First-principles data

With DFT (PBEsol), we obtain for monoclinic BaPbS2 (Pm) (with the lattice vectors of BaSnS2) a lowest q = 0 optical phonon frequency ν_opt (minus sign if imaginary) of 49.86 cm^-1.
Calculations on trigonal Ga2PBi (P3m1) with HSE06 hybrid DFT yield a calculated electronic band gap of 0.00 eV.
Calculations on InGaAlAs3 (C2221) with DFT (PBEsol) yield a compression modulus of 65 GPa.
With r2SCAN meta-GGA, we obtain for monoclinic Fr2Na3Cl5 (C2/m) (remark: without LO-TO splitting) a highest-frequency Γ mode without LO–TO splitting of 198 cm^-1.
With PET-OMat-S (machine-learned potential), we obtain for Sc3Zr (P4/mmm) (remark: without LO-TO splitting) a highest-frequency Γ mode without LO–TO splitting of 179 cm^-1.
With r2SCAN meta-GGA, we obtain for rhombohedral Cu2InN (R-3m) a heat of formation of 0.51 eV atom⁻¹.
With vdW-DF2, we obtain for rhombohedral SrGeS2 (R-3m) a m_h* (harmonic average over directions) of 0.535 m_e.
Calculations on rhombohedral K2InBiBr6 (R3) with HSE06 hybrid DFT yield a calculated electronic band gap of 2.55 eV.
Calculations on monoclinic Cu2AgC3N3S3 (Cm) with PET-OMAD-S (machine-learned potential) yield a heat of formation of 0.19 eV atom⁻¹.
Calculations on monoclinic Ca2Hf3O8 (C2/m) (strained +1.5% in shear between [100] and [010]) with TPSSh yield a calculated lowest direct band-gap energy E_dir of 5.410 eV.
With HSE06 hybrid DFT, we obtain for L12 Pt3Ga (Pm-3m) a heat of formation of -0.59 eV atom⁻¹. Experiment gives it a formation enthalpy of -165 kJ/mol, or -0.428 eV/atom (powder, direct synthesis calorimetry at 1373 K).
With PBEsol+DMFT, we obtain for hexagonal WCo5 (P-62m) a highest long-lived on-site d-electron moment in the paramagnetic (PM) phase of 0.358 μB, a largest instantaneous d-shell moment m_inst of 1.502 μB and a quasiparticle mass enhancement 1/Z of 1.613.